DFT results

compound; symmetry; expt.; method; atomic volume [Å3/atom]
HgBr; I4/mmm, #139; volume = 30.00 Å³/atom (diffraction); r2SCAN+rVV10; 29.9
ThGeTe; I4/mmm, #139; -; r2SCAN+rVV10; 27.1
MgTi5As2O16; Cmmm, #65; -; r2SCAN; 10.1
Sc2CO; R-3m, #166; -; r2SCAN; 16.4
(H3O)PbI3; R-3, #148; -; r2SCAN; 28.9
ordered Li2Ge0.5Si0.5; R3m, #160; -; r2SCAN; 17.0
NaBaNiSn; Cmcm, #63; -; r2SCAN; 35.6
AgNbO2F2; Pc, #7; -; optB86b-vdW; 14.2